Calculated properties

1. MgHgZn2S4 (P3m1): PBEsol lowest optical phonon frequency at Γ (imaginary shown as negative) 27.34 cm⁻¹
2. YW2B6 (P6/mmm): OFR2 formation energy per atom -0.30 eV/atom
3. La2Mn2O3Se2 (I4/mmm): M06-2X computed energy band gap 5.86 eV [expt.: optical gap = 1.56 eV (single crystal, dark exciton)]
4. La2Al2TeSe3 (Pm), on the lattice of La2Ga2TeSe3: PBEsol (remark: without LO-TO splitting) highest phonon wavenumber at q = 0 (without LO–TO splitting) 311 cm⁻¹
5. LaLuTa2O8 (C2): LMBJ computed minimum vertical band gap 5.358 eV
6. BaMgPt2Al (I-4m2): r²SCAN lattice constant a 4.317 angstrom, lattice constant c 11.67 angstrom, crystallographic density Dx 8.838 g/cm³, mean nearest-neighbor separation 2.765 angstrom
7. Na2HgS2 (I4/mmm): BEEF-vdW computed minimum vertical band gap 1.790 eV
8. In3Ga2P2Sb3 (R3m), ε_[0001] = -0.5%, uniaxial: PBEsol computed energy band gap 0.00 eV